First-principles data

Within r²SCAN+rVV10, LiBa2Ag3S4 (No. 115) is found to have a cell volume per atom of 21.8 A^3/atom.

Ta3Rh2Si3 (Cmcm) was studied in DFT-PBE, where its cell volume per atom equals 15.1 A^3/atom.

La2AgAu2Al5 (No. 72) was studied in DFT (r2SCAN), where its cell volume per atom equals 20.9 A^3/atom.

Within DFT (r2SCAN), AlB2-type NbB2 is found to have a cell volume per atom of 9.2 A^3/atom.

Na2Cu4Te3 (No. 164) was studied in DFT (r2SCAN), where its cell volume per atom equals 22.3 A^3/atom.

Within HSEsol, CsScSn2Te6 (No. 1) is found to have a cell volume per atom of 39.0 A^3/atom.

Within hybrid DFT (HSE06), Zn2FeO3 (No. 36) is found to have a cell volume per atom of 12.2 A^3/atom.

Within r²SCAN+U, Co3F10 (No. 2) is found to have a cell volume per atom of 12.6 A^3/atom.

Within DFT-PBE, Zr3Fe (No. 63) is found to have a cell volume per atom of 20.0 A^3/atom. Experimentally, it has a volume of 20.09 Å³/atom (diffraction).

Tc5N3 (No. 187) was studied in DFT (r2SCAN), where its cell volume per atom equals 10.8 A^3/atom.

RbAgTe2 (No. 139) was studied in r²SCAN+rVV10, where its cell volume per atom equals 32.8 A^3/atom.

RuRh2AgZn4 (No. 139) was studied in DFT (r2SCAN), where its cell volume per atom equals 13.7 A^3/atom.

K3TlS2 (No. 224) was studied in DFT (r2SCAN), where its cell volume per atom equals 33.3 A^3/atom.

Sr2ZnO2Br2 (No. 139) was studied in r²SCAN+rVV10, where its cell volume per atom equals 19.5 A^3/atom.

TcAsP3 (No. 2) was studied in DFT (r2SCAN), where its cell volume per atom equals 16.8 A^3/atom.

V5InC4 (R-3m) was studied in DFT (r2SCAN), where its cell volume per atom equals 10.7 A^3/atom.

Within r²SCAN+U, CuNiF6 (No. 2) is found to have a cell volume per atom of 10.8 A^3/atom.

MnPdAs (No. 189) was studied in DFT (r2SCAN), where its cell volume per atom equals 16.1 A^3/atom.

Within DFT-PBE, K2Sn2S5 (No. 15) is found to have a cell volume per atom of 27.9 A^3/atom.

Within DFT-PBE, Hf7Ti2N8Cl2 (No. 164) (spin-paired calculation) is found to have a cell volume per atom of 13.3 A^3/atom.

TlB2F7 (No. 187) was studied in r²SCAN0, where its cell volume per atom equals 17.1 A^3/atom.

NaClO4 (No. 216) was studied in PBE0, where its cell volume per atom equals 16.7 A^3/atom. Measurements on it find a volume of 15.88 Å³/atom (diffraction).

BaMnO2 (No. 63) was studied in DFT (r2SCAN), where its cell volume per atom equals 16.8 A^3/atom.

Rb2LiVCl6 (No. 164) was studied in r²SCAN+rVV10, where its cell volume per atom equals 24.6 A^3/atom.

Within DFT (r2SCAN), PrCo9Si2 (No. 141) is found to have a cell volume per atom of 12.6 A^3/atom.

Within r²SCAN+D4, SbSeI (No. 62) is found to have a cell volume per atom of 34.5 A^3/atom. Measurements on it find a volume of 31.15 Å³/atom (diffraction).

RbSbF6 (C2/m) was studied in DFT-PBE, where its cell volume per atom equals 26.9 A^3/atom.

Within DFT (r2SCAN), Y2ZnSb4 (No. 119) is found to have a cell volume per atom of 26.6 A^3/atom.

Li3MoCl6 (Cm) was studied in DFT (r2SCAN), where its cell volume per atom equals 20.5 A^3/atom.

Within r²SCAN+D4, CuGa6Sb7Te8Cl24 (No. 2) is found to have a cell volume per atom of 30.5 A^3/atom.

Within r²SCAN+rVV10, FeC2N4H2 (Pnnm) is found to have a cell volume per atom of 10.4 A^3/atom. In experiments on FeC2N4H2 (Pnnm), the volume is 10.84 Å³/atom (293 K, diffraction).

GdCuPb (No. 186) was studied in DFT (r2SCAN), where its cell volume per atom equals 22.8 A^3/atom.